monoclinic TaBiBa2O6 | PBE0 | theoretical lowest direct band-gap energy E_dir: 4.311 eV; vs measured: TaBiBa2O6 (R-3): band gap 3.2 eV (film, 40 nm, optical absorption)